First-principles data

NbMo2 [I4/mmm] by GGA-PBE → elastic Debye temperature θ_D 420.3 K
MoTi3NbN5 [I4mm] by rev-vdW-DF2 → calculated E_gap 0.0 eV
AlN by GGA-PBEsol → Hill-averaged shear modulus G_H 120.2 GPa, VRH-averaged elastic modulus E 301.0 GPa, elastic stiffness c11 380.8 GPa, elastic stiffness c12 136.1 GPa, elastic stiffness c13 107.0 GPa [expt.: shear modulus 130 GPa (polycrystal, ultrasonic), Young's modulus 340 GPa (ceramic, 98% AlN), C11 411 GPa (wurtzite, single crystal, Brillouin scattering), C12 140 GPa, C13 99 GPa]
C2GeSi [C2/m] by PET-OMAD-S (machine-learned potential) → V/N 12 Å³ per atom